| crystal | space group | method | result | observed |
|---|---|---|---|---|
| cubic CsSnBr3 | Pm-3m | r²SCAN+rVV10 with independent particles and HSE06's gap, where absorption reaches 1 per μm | E(α = 1 μm⁻¹) 0.72 eV | - |
| SbSF | Pnma | rev-vdW-DF2 | magnetic moment 0.0 μB/atom | - |
| α-ZrNI | - | DFT-r2SCAN | electron band mass 0.47 m_0 | - |
| CsAuCl3 | P4/mbm | rev-vdW-DF2 | average volume per atom 29 Å³ per atom | CsAuCl3 (Fm-3m): volume 28.61 Å³/atom (diffraction) |
| PdSi2As2 | P2_1/c | DFT-PBEsol | E_form -0.1 eV atom⁻¹ | - |
| Li3YBi2 | P-3m1 | DFT-r2SCAN | ρ 6.44 g cm⁻³; energy relative to the most stable decomposition products -14 meV/atom; cohesive energy Ec 3.05 eV atom⁻¹; density of states at the Fermi energy 0.02 per eV per atom | - |
| CsGeH3 | R3m | DFT-r2SCAN | E_form -0.2 eV atom⁻¹ | - |
| Ca3SbAs | R-3 | G0W0 from r²SCAN (with r²SCAN's spin-orbit coupling added) | theoretical lowest direct G₀W₀ quasiparticle gap including SOC 2.18 eV; theoretical G0W0+SOC direct–fundamental gap difference 0.04 eV | - |